formula; symmetry; system; measured; functional; remark; result
PtTe; R3m; -; PtTe (P63/mmc): volume = 19.93 Å³/atom (diffraction); MACE-MPA-0 (machine-learned potential); -; volume 23.4 A^3/atom
rhombohedral Zr3N4; R-3m; -; -; AM05; -; E_form -1.79 eV atom⁻¹
monoclinic CsGeF3; P21/m; -; -; r2SCAN meta-GGA; -; εs 5.0
monoclinic VSeBr; P21/m; at 4 GPa; -; DFT-LDA; doubtful: it relaxed to a cell whose proportions differ from the given one's by over 8%; volume 18.2 A^3/atom
rhombohedral ordered InP0.2Sb0.8; R3m; +1.5% biaxial strain in the (0001) plane; -; HISS; -; "elastic strain energy 4.935 meV/atom; ⟨σ∥⟩ (tension positive) 1.583 GPa"
tetragonal NiPtCo2; I4/mmm; -3% biaxial strain in the (100) plane; -; r2SCAN meta-GGA; -; total magnetic moment per atom 1.27 μB/atom
high-pressure clinoenstatite (MgSiO3); -; -1.5% biaxial strain in the (001) plane; unstrained MgSiO3 (Pbca): volume = 10.39 Å³/atom (diffraction); HSE06 hybrid DFT; -; volume 9.9 A^3/atom
AlGa3Te6; P1; -; -; HSE06 hybrid DFT; -; computed minimum direct band gap 1.495 eV
rhombohedral HfLu2MgO6; R3; -; -; DFT (PBEsol); -; computed band-gap energy 4.48 eV
orthorhombic CuBa2Se3; Immm; -; -; optB88-vdW; -; computed band-gap energy 0.00 eV
hexagonal SnCuLa3Se7; P63; +2.4% biaxial strain in the (0001) plane; -; r2SCAN+D3(BJ)-ATM; -; computed band-gap energy 1.74 eV
trigonal AlLiTe2; P-3m1; -; -; r2SCAN meta-GGA; -; E_form -0.74 eV atom⁻¹